Computed values

1. YNiAl2Si in Cmmm: r2SCAN average volume per atom 17.8 Å³/atom
2. LiAgCrF6 in C2: r²SCAN+U average volume per atom 11.9 Å³/atom
3. GaCoHf in P-62m: r2SCAN average volume per atom 15.1 Å³/atom
4. PdLaSi in P6_3/mmc: r2SCAN average volume per atom 22.6 Å³/atom
5. Bi2Au3NaRb2 in R-3m: r²SCAN+rVV10 average volume per atom 30.2 Å³/atom
6. BaBr2O6 in Fdd2: r2SCAN average volume per atom 18.1 Å³/atom; vs measured: BaBr2O6 (C2/c): volume 17.99 Å³/atom (diffraction)
7. Ce3Cu3Sb4 in I-43d: r²SCAN+rVV10 average volume per atom 23.2 Å³/atom
8. Pd12Mn6Na5O36 in P2/m: r²SCAN+U average volume per atom 13.5 Å³/atom
9. InBi2Se4Cl in C2/m: r²SCAN+rVV10 average volume per atom 26.1 Å³/atom
10. AlAgSi2S6 in Cc: PBE average volume per atom 23.9 Å³/atom
11. As4TeSe2 in Cm: r²SCAN+rVV10 average volume per atom 25.1 Å³/atom
12. Rb2MgHgF6 in R-3m: r2SCAN average volume per atom 16.8 Å³/atom
13. MnCaAs2 in Imm2: r2SCAN average volume per atom 21.2 Å³/atom
14. ZrO2 in Fd-3m: PBE average volume per atom 31.2 Å³/atom; vs measured: ZrO2 (P21/c): volume 11.70 Å³/atom (diffraction)
15. Ga3PSe3 in Pc: r2SCAN average volume per atom 23.5 Å³/atom
16. GaI3 in I-42m: r²SCAN+D4 average volume per atom 44.3 Å³/atom; vs measured: GaI3 (P21/c): volume 41.08 Å³/atom (diffraction)